Simulation summary

BaCoNiAs₂ (I4̄m2, #119)
functional: HSE
remark: doubtful: it relaxed to a cell whose proportions differ from the given one's by over 8%
lowest optical-branch frequency at the BZ center (negative for an imaginary mode): 93.11 1/cm

Nb4WCr (P4/mmm)
functional: r²SCAN
volume: 16.6 A^3/atom

NaMoGa₂F₆ (Fm3̄m, #225)
functional: HISS
calculated bandgap energy: 3.19 eV

WRu₅N₃ (P3m1, #156)
functional: GGA-PBEsol
volume: 11.0 A^3/atom

TaTiW₂ (P2/m, #10)
functional: GGA-PBEsol
remark: without LO-TO splitting
highest phonon wavenumber at q = 0 (without LO–TO splitting): 271 1/cm

GaAl₂BP₄ (P3m1, #156), (0001) plane strained biaxially by +1.5%, remaining dimensions unchanged
functional: GFN1-xTB (tight binding)
strain energy: 5.206 meV per atom
average in-plane stress (tensile positive): 2.767 GPa

SnSi₅ (I4̄m2, #119)
functional: r²SCAN
lowest optical-branch frequency at the BZ center (negative for an imaginary mode): 93.12 1/cm
direction-averaged lattice contribution to the thermal conductivity at 300 K: 49.02 W/m·K
basal-plane (⊥ c) lattice thermal conductivity at T = 300 K: 57.75 W/m·K
isotopically pure lattice thermal conductivity κ_pure at 300 K, averaged over x, y and z: 53.67 W/m·K

WNi3Cu2 (P4/mmm), on the lattice of WNi3Zn2
functional: HSE
calculated bandgap energy: 0.00 eV

MgCd₃O₄ (P4̄3m, #215)
functional: PBEsol+D3
E_f: -1.49 eV atom⁻¹

TiSiO4 (Cmmm)
functional: PET-OMAD-S+D3(BJ) (machine-learned potential)
remark: without LO-TO splitting
highest phonon wavenumber at q = 0 (without LO–TO splitting): 857 1/cm

Ga₃AlPAs₃ (Amm2, #38)
functional: GFN1-xTB (tight binding)
remark: without LO-TO splitting
highest phonon wavenumber at q = 0 (without LO–TO splitting): 328 1/cm

CoSn₂ (I4/mcm, #140)
functional: optB88-vdW
volume: 18.6 A^3/atom
measured: volume 18.42 Å³/atom (diffraction)